Simulation summary

[rSCAN] W2C [P-31m], -0.75% biaxial strain in the (0001) plane: density of states N(E) averaged over approximately E_F ± 0.2 eV = 0.549 states/eV per atom, strain energy = 2.196 meV per atom, mean in-plane stress σ_∥ (positive = tensile) = -3.890 GPa
[PBE+U] Na3MgCo2F9 [P4/mmm]: formation energy per atom = -2.84 eV/atom
[LDA (VWN)] trigonal MoW2SnS8 [P3m1], [11-20] axis strained uniaxially by -3%: density of states N(E) averaged over approximately E_F ± 0.4 eV = 0.094 states/eV per atom
[DFT-PBE] trigonal Pb3S2Se [P3m1]: effective mass of electrons = 0.43 m₀
[PBEsol+D3(BJ)] rhombohedral Al3LuO6 [R3]: elastic stiffness c33 = 309.7 GPa, elastic stiffness c44 = 110.0 GPa, Poisson's ratio (Voigt–Reuss–Hill average) = 0.265, speed of sound (longitudinal, polycrystalline) = 7.536 km/s, transverse acoustic velocity v_T in polycrystalline form = 4.264 km/s, θ_D from elastic constants = 668.6 K
[rSCAN] orthorhombic InCuSSe [Pmm2] (remark: doubtful: it includes the strain energy of another functional's geometry): formation energy per atom = -0.60 eV/atom
[DFT (LDA)] WS2, two-dimensional crystal, +1.5% uniaxial strain along the shortest lattice vector: vacuum work function = 5.89 eV
[DFT-PBEsol] tetragonal Zn4LaLiGe4 [P4mm], same cell size and shape as LiLaAu4Ge4: ⟨d_NN⟩ = 2.664 angstrom, mean first-shell distance at the Zn site = 2.594 angstrom
[GW (G0W0 from PBE)] monoclinic TaAlO4 [C2/m]: calculated lowest direct bandgap = 6.542 eV
[PET-MAD-S 1.6 (machine-learned potential)] hexagonal HgLiC12 [P6/mmm]: formation energy per atom = -0.08 eV/atom
[SevenNet-l3i5 (machine-learned potential)] trigonal Al4Hf8CN3 [P-3m1], +1.5% equibiaxial strain in (0001): strain energy = 5.334 meV per atom, mean in-plane stress σ_∥ (positive = tensile) = 3.492 GPa
[DFT-PBE] trigonal ZnCd2S2Se [P3m1], [11-20] axis strained uniaxially by +2.4%: V/N = 25.4 Å³/atom
[revPBE] cubic ordered Sn0.5Si0.5O2 [F-43m]: calculated energy band gap = 3.14 eV
[PBEsol+D3(BJ)] trigonal ordered In0.25Ga0.75Sb [P3m1], +1.5% equibiaxial strain in (0001): V/N = 29.6 Å³/atom
[DFT-r2SCAN] monoclinic BiCs2AsO4 [C2], same cell size and shape as Cs2BiSbO4: hole eff. mass (directional harmonic avg.) = 3.295 m₀
[PBE+D3(BJ)] hexagonal MoWS2Se2 [P-6m2], +1% equibiaxial strain in (0001): calculated lowest direct bandgap = 0.571 eV [lab value: MoWS2Se2 (alloy, P63/mmc): optical gap = 1.74 eV (nanostructure, UV-Vis absorbance)]